Computed values

Calculations on Cr5MnSi2 (P-4m2) with WC yield a DOS within ~0.4 eV of EF of 0.767 states/eV per atom.
In experiments on Sr2In2O5 (Ima2), the volume is 15.46 Å³/atom (diffraction). With DFT-HSE06, we obtain for the strontium indium oxide Sr₂In₂O₅ (#12) a cell volume per atom of 15 Å³/atom.
With DFT-PBEsol, we obtain for CdZn₃Se₃Te (#160) (remark: doubtful) an εs of 12.
Calculations on intermetallic TiNbMoZn (#99) with DFT (LDA) (remark: doubtful: it includes the strain energy of another functional's geometry) yield an E_f of -0.1 eV/atom.
Calculations on the (11-20) surface of yttrium platinum phosphide YPtP (#187) (12.2-Å-thick slab) with DFT-r2SCAN yield an electron work function of 4.0 eV.
Calculations on a neutral Se interstitial in W₂Se₃Te (#187) (relative to the pure elements, supercell of 48 atoms) with vdW-DF2 (remark: doubtful: it includes the strain energy of another functional's geometry) yield a defect formation energy of 2.9 eV.
With AM05, we obtain for the (001) surface of potassium gold sulfide KAuS₃ (#15) (6.9-Å-thick slab) an electron affinity of 2.7 eV.
Calculations on the (110) surface of Hf2FePtSb2 (I-42d) (6.6 Å film) with LDA+U yield a total magnetic moment per atom of 0.2 μB per atom.